DFT results

With WC, we obtain for D019 Ti3Sn in P63/mmc a density of electronic states g(E) within roughly 0.2 eV on either side of the Fermi level of 1.056 states/eV per atom.

With DFT-PBEsol, we obtain for Li2CdSiO4 in C2/m, #12 (+2.4% (001) biaxial strain) a cell volume per atom of 10.0 Å^3/atom. Measurements on unstrained Li2CdSiO4 (Pnma) find a volume of 11.11 Å³/atom (diffraction).

With HSE06@PBE, we obtain for Sn2ZnF6 in Immm, #71 a theoretical minimum direct energy gap of 4.567 eV.

With DFT (r2SCAN), we obtain for Y2Al3BN6 in Cm (remark: doubtful) an orientationally averaged effective hole mass (harmonic average) of 3.382 m_e.

With HSE06@PBE, we obtain for Ga7AlAs8 in Cm a theoretical E_gap of 0.97 eV.

With PET-OMAD-S (machine-learned potential), we obtain for Sn2GeSi in P-4m2 a ΔHf of 0.09 eV/atom.

Calculations on LuAlTa2Se8 in Cm, #8 with DFT-PBEsol yield a conduction-band effective mass of 0.48 m_e.

With BLYP, we obtain for ordered Ge0.5Sn0.5O2 in F-43m, #216 a conduction-band effective mass of 0.28 m_e.

Calculations on CdSc4Te7 in P-3m1 with rev-vdW-DF2 yield a ΔHf of -1.06 eV/atom.

With MACE-MPA-0 (machine-learned potential), we obtain for ordered NbAs0.25P0.75 in C2, #5 (under uniaxial strain of -1% in the [010] direction) a cell volume per atom of 15.9 Å^3/atom.

With SevenNet-l3i5+D3(BJ) (machine-learned potential), we obtain for ordered Mg0.6Zn0.4O in R-3m, #166 a ΔHf of -2.25 eV/atom.

Calculations on Hf3V2N5 in R-3m, #166 (under uniaxial strain of +2% in the [0001] direction) with DFT-PBE yield a cell volume per atom of 10.6 Å^3/atom.

Calculations on ordered Sr0.5Ca0.5RuO3 in I-42m, #121 with DFT (r2SCAN) yield a density of electronic states g(E) within roughly 0.2 eV on either side of the Fermi level of 0.275 states/eV per atom, a spin polarization around the Fermi energy of -95.62 % and a highest spin moment of any atom of 1.429 Bohr magnetons.

With DFT (LDA), we obtain for Ge2Ga2Se5 in P-3m1, #164 a density of electronic states g(E) within roughly 0.2 eV on either side of the Fermi level of 0.191 states/eV per atom.

With DFT (LDA), we obtain for ordered Si0.5Ge0.5 in Pmm2, #25 a cell volume per atom of 20.9 Å^3/atom.

Calculations on ordered Ge0.25Si0.75O2 in P312, #149 with DFT-PBEsol yield a conduction-band effective mass of 0.71 m_e.

Calculations on AgTaO3 in R-3c (+1.5% uniaxial strain along [1-100]) with HSE06@PBE yield a theoretical minimum direct energy gap of 3.861 eV.

With DFT (r2SCAN), we obtain for ordered Mg0.5Zn0.5SnO2 in Pmmm, #47 a D_calc of 5.959 g/cm^3, an average nearest-neighbor distance of 2.107 Å, an a of 3.152 Å, a cell length b of 4.175 Å, a unit-cell parameter c of 8.281 Å and a mean Sn-site bond distance (CN = 6) of 2.452 Å.

Calculations on InGa2AlP4 in Cm (+2% biaxial strain in the (010) plane) with PET-MAD-S 1.6 (machine-learned potential) yield a cell volume per atom of 22.2 Å^3/atom.

With PET-OMAD-S (machine-learned potential), we obtain for α-GeTe in R3m, #160 a ΔHf of -0.10 eV/atom. In the lab, GeTe (R3m) shows a formation enthalpy of -7.8 kcal/mol, or -0.169 eV/atom (298 K).

With MACE-MPA-0 (machine-learned potential), we obtain for rock salt NaBr a Voigt–Reuss–Hill shear modulus of 11.37 GPa, a Young's modulus E in the Hill approximation of 28.35 GPa, an elastic modulus C11 of 37.73 GPa, an elastic modulus C12 of 9.15 GPa, an elastic modulus C44 of 9.75 GPa and a VRH Poisson's ratio of 0.247. Experiment gives NaBr (Fm-3m) a shear modulus of 11 GPa (cubic, 293 K, polycrystalline average calculated from single-crystal elastic data), a Young's modulus of 30 GPa (polycrystal, 298 K), a C11 of 38.7 GPa (rock-salt, single crystal, 293 K), a C12 of 10.13 GPa (NaCl type, single crystal, 298 K, adiabatic), a C44 of 9.9 GPa (295 K) and a Poisson's ratio of 0.27 (single crystal, 300 K, isotropic average of handbook single-crystal elastic constants).

Calculations on VSn3S8 in P2/m, #10 (under uniaxial strain of +0.75% in the [100] direction) with DFT (LDA) yield a density of electronic states g(E) within roughly 0.4 eV on either side of the Fermi level of 0.352 states/eV per atom, a spin polarization around the Fermi energy of 36.65 % and a highest spin moment of any atom of 0.697 Bohr magnetons.

Calculations on Y2CuO4 in I4/mmm, #139 (at 4 GPa) with DFT-PBEsol yield an a of 3.801 Å, a unit-cell parameter c of 11.42 Å, a D_calc of 6.147 g/cm^3, an average nearest-neighbor distance of 2.079 Å, a minimum first-shell coordination distance d_min of Cu of 1.901 Å and a maximum first-shell bond length around copper of 1.901 Å. Experimentally, Y2CuO4 (I4/mmm) at ambient pressure has a = 3.86, c = 11.72 Å (powder, X-ray diffraction).

Calculations on ordered InP0.4As0.6 in Imm2, #44 with PET-OMat-S (machine-learned potential) yield a ΔHf of -0.23 eV/atom.

Calculations on Al2TaVO8 in Cm with PET-OMat-S (machine-learned potential) yield a B0 of 167 GPa.

Calculations on LiPSe2 in Cc, #9 with DFT-PBEsol yield a min. optical phonon freq. at Γ (imag. as negative) of 73.56 cm^-1.

Calculations on PdNiGeSi in Pm, #6 (under uniaxial strain of -3% in the [100] direction) with DFT-PBEsol yield a density of electronic states g(E) within roughly 0.4 eV on either side of the Fermi level of 0.289 states/eV per atom, an energy difference ΔE with respect to the unstrained lattice of 5.810 meV atom⁻¹ and a longitudinal stress in uniaxial tension (+) or compression (−) of -4.378 GPa.

Calculations on ordered PbHf0.5Zr0.5O3 in R3m, #160 with DFT-PBEsol yield an a of 5.842 Å, a unit-cell parameter c of 14.53 Å, a D_calc of 9.051 g/cm^3, an average nearest-neighbor distance of 2.108 Å, a minimum first-shell coordination distance d_min of Zr of 2.033 Å and a maximum first-shell bond length around zirconium of 2.166 Å.

With WC, we obtain for Nb3B4 in Immm a density of electronic states g(E) within roughly 0.2 eV on either side of the Fermi level of 0.303 states/eV per atom.

With PET-OMat-S+D3(BJ) (machine-learned potential), we obtain for CdI2-type MgCl2 (+0.5% (0001) biaxial strain) an energy difference ΔE with respect to the unstrained lattice of 0.287 meV atom⁻¹ and a ⟨σ∥⟩ (tension positive) of 0.413 GPa.

With DFT-PBE, we obtain for PbGeSi2O8 in C2, #5 a conduction-band effective mass of 0.78 m_e.

With PET-OMat-S (machine-learned potential), we obtain for Co2Ag3Ru in P2/m a min. optical phonon freq. at Γ (imag. as negative) of 55.10 cm^-1.